DFT results

Al5As2Sb3 (R-3m, No. 166), biaxial ε∥ = -3%, (11-20) plane by DFT-PBEsol => calculated band gap 0.00 eV
V5Mo (P2/m, No. 10) by DFT-PBEsol (remark: doubtful: it relaxed to a cell whose proportions differ from the given one's by over 8%) => calculated band gap 0.00 eV
SrCa2F6 (P-31m) by vdW-DF-cx => calculated band gap 6.83 eV
YWN3 (R3c, No. 161), -3% strain along [11-20], no Poisson relaxation by TASK => calculated band gap 2.07 eV
scandium phosphate (P21/c, No. 14), in the unit cell of ScSbO4 by evGW0@r2SCAN => calculated band gap 4.26 eV; vs lab value: unstrained ScPO4 (I41/amd): band gap = 7.2 eV
NaScPb2O6 (R3, No. 146) by DFT (LDA) => calculated band gap 1.29 eV
1T-hafnium disulfide, shear strain of +1.5% between the [1-100] and [11-20] directions by r2SCAN0 => calculated band gap 2.73 eV; vs lab value: unstrained HfS2 (P-3m1): band gap = 2.0 eV (indirect)
Pb2TiNbO6 (P4/mmm, No. 123), biaxial ε∥ = +2%, (001) plane by HISS => calculated band gap 0.00 eV
YFe2Ge2 (I4/mmm) by GAM (remark: doubtful: it relaxed to a cell whose proportions differ from the given one's by over 8%) => calculated band gap 0.00 eV; vs lab value: band gap = 0 eV (ThCr2Si2 type, a metal, no gap)
LaPt5Al2 (I4/mmm, No. 139) by SCAN => calculated band gap 0.00 eV
ScIrCoAl (F-43m, No. 216) by TPSS => calculated band gap 0.00 eV
InGaO3 (Cmc21, No. 36), [100] axis strained uniaxially by -1.5% by RS-DDH => calculated band gap 4.18 eV; vs lab value: unstrained InGaO3 (β-Ga2O3 type, C2/m): band gap = 3.3 eV (approximate)